{"formula": "antiperovskite MgCo3C", "sg": "Pm-3m", "xc": "PBE", "cell length a [Å]": 3.771, "density ρ [g/cm^3]": 6.598, "avg. NN distance rNN [Å]": 2.042, "expt.": "a = 3.802 Å (powder X-ray diffraction)"}
{"formula": "4H-SiC", "case": "+0.8% axial strain in the [1-100] direction", "xc": "GW (G0W0 from PBE)", "theoretical direct band gap [eV]": 4.247, "expt.": "unstrained SiC (cubic, F-43m): smallest direct gap = 6.0 eV (300 K)"}
{"formula": "hcp Co", "sg": "P63/mmc", "xc": "PBEsol", "V/N [A^3/atom]": 10.4, "expt.": "volume = 11.07 Å³/atom (diffraction)"}
{"formula": "simple cubic Ge", "sg": "Pm-3m", "xc": "PBEsol", "V/N [A^3/atom]": 19.0, "expt.": "Ge (Fd-3m): volume = 22.63 Å³/atom (298 K, diffraction)"}
{"formula": "As", "case": "sheet, -2% biaxial strain in its plane", "xc": "PBE+D3", "average in-plane stress σ2D (+ tensile, − compressive) [N/m]": -1.581}
{"formula": "Zn2SeTe", "sg": "R-3m", "xc": "PBEsol", "density of states within about 0.2 eV of the Fermi energy [states/eV per atom]": 0.332, "⟨vF⟩ [10⁵ m/s]": 5.909}
{"formula": "Si3N4", "sg": "Fd-3m", "case": "in the Ge3N4 lattice", "xc": "PET-MAD-S 1.6+D3(BJ) (machine-learned potential)", "isotropic aggregate VP [km/s]": 10.34, "transverse sound velocity vt of the polycrystalline aggregate [km/s]": 7.085, "θD^el [K]": 1074, "expt.": "unstrained Si3N4 (phase not stated): longitudinal speed of sound = 11.29 km/s (ceramic, hot isostatically pressed, acoustic microscopy pulse echo), transverse speed of sound = 6000 m/s, or 6 km/s (ceramic), Debye temperature = 1150 K"}
{"formula": "Pr-Mn-Co-Al compound PrMn2CoAl2", "sg": "Pmma", "xc": "PBE", "V/N [A^3/atom]": 17.9}